DFT results

Crystal; Space group; Case; measured; Method; Remark; Result
cubic perovskite NdAlO3; #221; -; NdAlO3 (perovskite, R-3c): formation enthalpy -3.7189 eV/atom (298 K); MACE-MPA-0 (machine-learned potential); -; E_form -3.39 eV per atom
RhCo; P-6m2; +1.2% biaxial strain in the (10-10) plane; -; SevenNet-l3i5 (machine-learned potential); without LO-TO splitting; highest Γ-point phonon frequency 302 cm-1
AsBNP; #156; -; -; HSEsol; -; theoretical band gap 0.00 eV
CsCl-type LiAg; Pm-3m; +1% uniaxial strain along [110]; unstrained LiAg (Pm-3m): volume 15.90 Å³/atom (diffraction); vdW-DF-C09; -; cell volume per atom 15.0 Å3/atom
MoMnB4; #47; -; -; PET-OMat-S (machine-learned potential); -; E_form -0.27 eV per atom
SrCaScTcO6; #216; -; -; MACE-MPA-0 (machine-learned potential); -; E_form -2.73 eV per atom
CsGd2Ag3Se5; Cmcm; -; -; PBE+U; -; magnetization M 0.00 μB/atom
α-NaAlO2; R-3m; -; density 3.61 g/cm³ (α-NaFeO2 type, high-pressure form, synthesised at 110 kbar and 900 C), a = 2.868, c = 15.88 Å (α-NaFeO2 type); PBEsol; -; "ρ_calc 3.591 g/cm3; nearest-neighbor distance averaged over all atoms 2.039 angstrom; lattice parameter a 2.873 angstrom; c-axis lattice parameter 15.90 angstrom; average distance from the Na site to its 6 nearest neighbors 2.336 angstrom"
Ca2BiNbO6; Pmm2; -; -; PBE0@PBE; -; theoretical band gap 3.31 eV
zinc-blende ZnO; -; -1.5% biaxial strain parallel to (111); unstrained ZnO (zinc blende, F-43m): band gap 3.27 eV; HSE06; -; theoretical band gap 2.31 eV
Ag2PdSn; Pmmn; -; -; PET-OMat-S (machine-learned potential); -; E_form -0.20 eV per atom
HgS; P63/mmc; -; HgS (trigonal, red, P3121): density 8.1 g/cm³ (293 K); r2SCAN; -; "ρ_calc 8.908 g/cm3; nearest-neighbor distance averaged over all atoms 2.790 angstrom; lattice parameter a 3.881 angstrom; c-axis lattice parameter 6.651 angstrom; minimum Hg–neighbor distance d_min 2.790 angstrom"
WSSe; -; 2D sheet, -2% in-plane biaxial strain; -; SevenNet-0 (machine-learned potential); -; lowest ω_opt(Γ) (< 0 if imaginary) 131.0 cm-1
Sr2TiMnO6; #123; P4/mmm-ordered, unlike-pair fraction 67%; -; MACE-MPA-0 (machine-learned potential); -; cell volume per atom 11.9 Å3/atom
GaB4P5; #44; pressurized to 0.5 GPa; -; PBEsol; -; "lattice parameter a 3.296 angstrom; lattice parameter b 16.66 angstrom; c-axis lattice parameter 4.712 angstrom; ρ_calc 3.438 g/cm3; nearest-neighbor distance averaged over all atoms 1.997 angstrom; average distance from the B site to its 4 nearest neighbors 1.986 angstrom"
Mg3FeSi2O8; #26; ε_biax = +2% in the (001) plane, all other strains zero; -; PBEsol; -; magnetization M 0.29 μB/atom